{"compound": "LaAgInGa (1 1 0)", "space_group": "#216", "system": "thickness t = 7.5 Å", "method": "HSE", "calculated band gap E_g [eV]": 0.0}
{"compound": "Nb₃W₂Mo₂", "space_group": "#166", "method": "HISS", "calculated band gap E_g [eV]": 0.0}
{"compound": "Co₃AuSn₂", "system": "(101̄0) slab, roughly 11 angstroms thick, using the ordered phase's crystallographic axes", "method": "HSE", "calculated band gap E_g [eV]": 0.0}
{"compound": "PbCdOCl2", "space_group": "P21/c", "system": "(010) surface, 12.1 Å film", "method": "HSE", "calculated band gap E_g [eV]": 4.6}
{"compound": "CoNi5Zn6", "space_group": "Cmmm", "method": "SOGGA", "calculated band gap E_g [eV]": 0.0}
{"compound": "Au₆CuAl₂ (0 1 0)", "space_group": "#69", "system": "thickness t = 11.2 Å", "method": "GGA-PBEsol", "calculated band gap E_g [eV]": 0.0}
{"compound": "CdAl₄Sb₃AsSe", "space_group": "#6", "method": "HSE", "calculated band gap E_g [eV]": 1.2}
{"compound": "Ni₄Au₂Si₇ (0 0 1)", "space_group": "#12", "system": "thickness t = 14.9 Å", "method": "HSE", "calculated band gap E_g [eV]": 0.0}
{"compound": "W₂MoS₄Te₂", "space_group": "#8", "system": "two-dimensional structure, 1L nanosheet", "method": "HSE12s", "calculated band gap E_g [eV]": 2.0}
{"compound": "ordered CdSe₀.₅Te₀.₅ (0 1 0)", "space_group": "#8", "system": "thickness t = 11.1 Å", "method": "HISS", "calculated band gap E_g [eV]": 2.4}
{"compound": "Nb₃Cr (1 1 0)", "space_group": "#225", "system": "thickness t = 11.2 Å", "method": "r²SCAN+SOC", "calculated band gap E_g [eV]": 0.0}
{"compound": "CsCNSe (0 1 0)", "space_group": "#62", "system": "thickness t = 9.5 Å", "method": "HSE", "calculated band gap E_g [eV]": 4.7}
{"compound": "Mg₂Tl (101̄0)", "space_group": "#189", "system": "thickness t = 14.1 Å", "method": "HSE", "calculated band gap E_g [eV]": 0.0}
{"compound": "VRh₄Pt₄", "space_group": "#139", "method": "PBEsol+DMFT", "calculated band gap E_g [eV]": 0.0}
{"compound": "Ti₃W₃Al₂ (101̄0)", "space_group": "#155", "system": "thickness t = 8.2 Å", "method": "HSEsol", "calculated band gap E_g [eV]": 0.0}
{"compound": "Cu2AlGaTe4", "space_group": "C2", "method": "HSE", "calculated band gap E_g [eV]": 1.6, "lab value": "Cu2AlGaTe4 (alloy, I-42d): band gap 1.65 eV (film, optical absorption)"}